Calculated properties

Sn$_2$PdAg (P$\bar{3}$m1)
functional: PBE
atomic volume: 22.1 A^3/atom

Au2S (Pn-3m), at 2 GPa
functional: r²SCAN
atomic volume: 23.9 A^3/atom
measured: Au2S (Pn-3m) at ambient pressure: volume = 21.09 Å³/atom (diffraction)

ScRbS$_2$ (R$\bar{3}$m)
functional: LDA
atomic volume: 22.6 A^3/atom
measured: volume = 23.98 Å³/atom (293 K, diffraction)

niccolite (NiAs), +2% (0001) biaxial strain
functional: PET-OMat-S (machine-learned potential)
atomic volume: 14.7 A^3/atom
measured: unstrained NiAs (P63/mmc): volume = 14.07 Å³/atom (diffraction)

rock-salt BaS
functional: PBE
atomic volume: 33.2 A^3/atom
measured: volume = 32.58 Å³/atom (diffraction)

Ag (Fm-3m), at 3 GPa
functional: AM05
atomic volume: 16.2 A^3/atom
measured: Ag (Fm-3m) at ambient pressure: volume = 17.06 Å³/atom (diffraction)

MgZnTe2 (P-4m2)
functional: PET-OMAD-S (machine-learned potential)
atomic volume: 30.6 A^3/atom

zinc-blende AlAs, +1% [001] uniaxial strain
functional: PBE+D3(BJ)
atomic volume: 22.9 A^3/atom
measured: unstrained AlAs (F-43m): volume = 22.67 Å³/atom (diffraction)

Ti (P6/mmm)
functional: r²SCAN
atomic volume: 17.0 A^3/atom
measured: Ti (P63/mmc): volume = 17.64 Å³/atom (diffraction)

Ni3Hf2S2 (R-3m)
functional: PET-OMat-S (machine-learned potential)
atomic volume: 14.7 A^3/atom

ordered Si$_{0.5}$Sn$_{0.5}$ (P$\bar{6}$m2), -0.8% (0001) biaxial strain
functional: PBEsol
atomic volume: 26.5 A^3/atom

HfTiCN (P3m1)
functional: PBE
atomic volume: 11.1 A^3/atom